{"compound": "KTlAgF6", "space_group": "No. 5", "method": "HSE06", "highest Ag on-site moment magnitude within atom-centered spheres [Bohr magnetons]": 0.63}
{"compound": "SrMgNiF6", "space_group": "No. 163", "method": "HSE06", "highest Ni on-site moment magnitude within atom-centered spheres [Bohr magnetons]": 1.76}
{"compound": "FeP4O12", "space_group": "No. 62", "method": "HSE06", "highest Fe on-site moment magnitude within atom-centered spheres [Bohr magnetons]": 4.16, "highest O on-site moment magnitude within atom-centered spheres [Bohr magnetons]": 0.39}
{"compound": "CrB2O4", "space_group": "C2/c", "method": "HSE06", "highest Cr on-site moment magnitude within atom-centered spheres [Bohr magnetons]": 3.16}
{"compound": "Sr4Fe4O11", "space_group": "No. 58", "method": "HSE06", "highest Fe on-site moment magnitude within atom-centered spheres [Bohr magnetons]": 3.69, "highest O on-site moment magnitude within atom-centered spheres [Bohr magnetons]": 0.13, "measured": "Sr4Fe4O11 (orthorhombic oxygen-vacancy-ordered perovskite, Cmmm): ordered moment 3.55 μB (powder, for Fe, neutron diffraction)"}
{"compound": "TlMn2SnO6", "space_group": "P1", "method": "HSE06", "highest Mn on-site moment magnitude within atom-centered spheres [Bohr magnetons]": 4.13}
{"compound": "fresnoite-type Ba2VSi2O8", "method": "HSE06", "highest V on-site moment magnitude within atom-centered spheres [Bohr magnetons]": 0.71}
{"compound": "Ni2FeO4", "space_group": "No. 227", "method": "HSE06", "highest Fe on-site moment magnitude within atom-centered spheres [Bohr magnetons]": 3.78, "highest Ni on-site moment magnitude within atom-centered spheres [Bohr magnetons]": 1.41, "highest O on-site moment magnitude within atom-centered spheres [Bohr magnetons]": 0.17}
{"compound": "MnSnCl4", "space_group": "No. 31", "method": "HSE06", "highest Mn on-site moment magnitude within atom-centered spheres [Bohr magnetons]": 4.38}
{"compound": "Co3O2F4", "space_group": "No. 2", "method": "HSE06", "highest Co on-site moment magnitude within atom-centered spheres [Bohr magnetons]": 2.96, "highest O on-site moment magnitude within atom-centered spheres [Bohr magnetons]": 0.21}
{"compound": "Cs2LiPa2Se6", "space_group": "No. 12", "method": "HSE06", "highest Pa on-site moment magnitude within atom-centered spheres [Bohr magnetons]": 0.49}
{"compound": "MgFeVO4", "space_group": "No. 76", "method": "HSE06", "highest Fe on-site moment magnitude within atom-centered spheres [Bohr magnetons]": 4.02, "highest V on-site moment magnitude within atom-centered spheres [Bohr magnetons]": 1.51, "highest O on-site moment magnitude within atom-centered spheres [Bohr magnetons]": 0.20}
{"compound": "CaMg6VO8", "space_group": "No. 123", "method": "HSE06", "highest V on-site moment magnitude within atom-centered spheres [Bohr magnetons]": 2.23}
{"compound": "InPuVCl6", "space_group": "P-31c", "method": "HSE06", "highest Pu on-site moment magnitude within atom-centered spheres [Bohr magnetons]": 4.72, "highest V on-site moment magnitude within atom-centered spheres [Bohr magnetons]": 2.50}
{"compound": "Cr4O7", "space_group": "No. 2", "method": "HSE06", "highest Cr on-site moment magnitude within atom-centered spheres [Bohr magnetons]": 2.29, "highest O on-site moment magnitude within atom-centered spheres [Bohr magnetons]": 0.26}
{"compound": "Ag7MnF12", "space_group": "No. 2", "method": "HSE06", "highest Mn on-site moment magnitude within atom-centered spheres [Bohr magnetons]": 2.58, "highest Ag on-site moment magnitude within atom-centered spheres [Bohr magnetons]": 0.25, "highest F on-site moment magnitude within atom-centered spheres [Bohr magnetons]": 0.10}